V8Ta (space group I4/mmm) was studied in MACE-MPA-0 (machine-learned potential), where its V/N equals 13.9 Å3/atom.
BaIr2Ga5 (space group Immm) was studied in DFT (r2SCAN), where its density of states N(E) averaged over approximately EF ± 0.2 eV equals 0.397 states/eV per atom, its Hill shear modulus equals 34.68 GPa, its polycrystalline Young's modulus (Hill) equals 82.71 GPa, its νH equals 0.192, its longitudinal wave velocity of the polycrystalline aggregate equals 3.222 km/s and its transverse sound velocity vt of the polycrystalline aggregate equals 1.989 km/s.
Ti3Si4C7 (space group R3m) was studied in DFT (r2SCAN), where its formation energy per atom equals -0.27 eV/atom.
Within hybrid DFT (HSE06), SnReMoS6 (space group P3m1) is found to have a magnetization M of 0.10 μB/atom.
Within AM05, cubic double perovskite Ba2YNbO6 (+2.4% (001) biaxial strain) is found to have a V/N of 15.6 Å3/atom. When unstrained Ba2YNbO6 (Fm-3m) is measured, the volume is 14.99 Å³/atom (diffraction).
Within DFT (PBEsol), YGa2AlN4 (space group I-4) is found to have a Debye temperature from elastic constants of 484.7 K.
Within RPA@r2SCAN, VNiGe (space group P4/nmm) is found to have a formation energy per atom of -0.31 eV/atom.
CuCNO (space group P63mc) was studied in SevenNet-0 (machine-learned potential) (remark: without LO-TO splitting), where its highest-frequency Γ mode without LO–TO splitting equals 2322 cm-1.
Within MACE-MPA-0 (machine-learned potential), V2PdAuNi8 (space group P-4m2) is found to have a K0 of 212 GPa.
Within HSE06+D3, Cl (space group Cmce) is found to have a lowest zone-centre optic mode frequency (negative when imaginary) of 27.72 cm-1.
Within EAM (force field), FeCo10Ni (space group Pmm2) is found to have a lowest zone-centre optic mode frequency (negative when imaginary) of 66.56 cm-1.
Within GFN1-xTB (tight binding), Al5InP2As4 (space group P3m1) is found to have a V/N of 22.2 Å3/atom.